First-principles data

According to DFT (PBEsol), Ge1 Mg1 N2 (R-3m) (+0.8% uniaxial deformation along [0001]) has a unit cell dimension a of 2.963 Å, a c lattice constant of 15.04 Å, a mass density of 5.442 g/cm^3, a mean nearest-neighbor separation of 2.083 Å, a minimum distance from N to its nearest neighbors of 2.042 Å and a d_max from N to its first coordination shell of 2.205 Å. As measured, unstrained Ge1 Mg1 N2 (Pna21) has a density of 4.41 g/cm³ (X-ray density, X-ray powder diffraction).
According to PET-OMAD-S (machine-learned potential), N2 Si1 Zn1 (R3m) (+3% (11-20) biaxial strain) has a V/N of 10.9 Å³ per atom.
At the MACE-MPA-0 (machine-learned potential) level, MoTaNbC3 (I4mm) (remark: without LO-TO splitting) shows a highest Γ-point phonon frequency of 600 1/cm.
At the bond-order (force field) level, cubic GaAs (-4.5% (111) biaxial strain) shows a V/N of 21.3 Å³ per atom. Experiment gives unstrained GaAs (F-43m) a volume of 22.59 Å³/atom (diffraction).
At the DFT (PBEsol) level, β1-Ni3Si (-1.6% uniaxial deformation along [111]) (remark: doubtful) shows a DOS within ~0.2 eV of EF of 0.454 states/eV per atom.
According to r2SCAN meta-GGA, Nb1 Si1 Ta1 (P3m1) has a ⟨ρλ⟩ (orientational average) of 14.27 10⁻¹⁶ Ω m², an ab-plane ρ × λ of 12.80 10⁻¹⁶ Ω m², an out-of-plane (c-axis) ρλ product of 18.54 10⁻¹⁶ Ω m², a Hill-averaged Poisson ratio of 0.387, a longitudinal wave velocity of the polycrystalline aggregate of 4.807 km s⁻¹ and a polycrystalline transverse sound velocity of 2.068 km s⁻¹.
According to SCAN, Cu1 Nb1 (P6_3/mmc) has an E_f of 0.52 eV atom⁻¹.
At the DFT (PBEsol) level, calcite CaCO3 shows a bulk modulus K of 81 GPa. As measured, it has a bulk modulus of 73 GPa (calcite, 298 K, adiabatic, polycrystalline average).
According to DFT (PBEsol), Li2 Na1 Sb1 (Fm-3m) has an average electron effective mass of 0.26 m_0.
According to WC, C1 N2 Nb2 Zr1 (P3m1) has a DOS within ~0.2 eV of EF of 0.439 states/eV per atom.
According to DFT (PBEsol), AuCu3-type YIn3 (Pm-3m) has a Fermi-surface average of vF of 6.421 10⁵ m/s, a Voigt–Reuss–Hill shear modulus of 30.32 GPa, a modulus of elasticity (Hill average) of 78.30 GPa, an elastic constant C11 of 99.91 GPa, an elastic constant C12 of 43.83 GPa and an elastic constant C44 of 31.94 GPa.
At the DFT-LDA level, Ag1 Tl1 Y2 (Fm-3m) shows a DOS within ~0.4 eV of EF of 0.835 states/eV per atom.
According to DFT (PBEsol), TaLuS2 (P-6m2) has a lowest q = 0 optical phonon frequency ν_opt (minus sign if imaginary) of -40.72 1/cm.
According to DFT (PBE), ordered ZnSe0.5Te0.5 (P-4m2) (-2.4% (001) biaxial strain) has a strain energy of 6.824 meV atom⁻¹ and a mean in-plane stress (negative in compression) of -1.757 GPa.
At the DFT (PBEsol) level, ordered BaSe0.75S0.25 (Pm-3m) shows an E_f of -2.07 eV atom⁻¹.
At the DFT (PBE) level, Os1 Sb2 (Pnnm) shows a V/N of 22.1 Å³ per atom. Experiment gives it a volume of 20.95 Å³/atom (diffraction).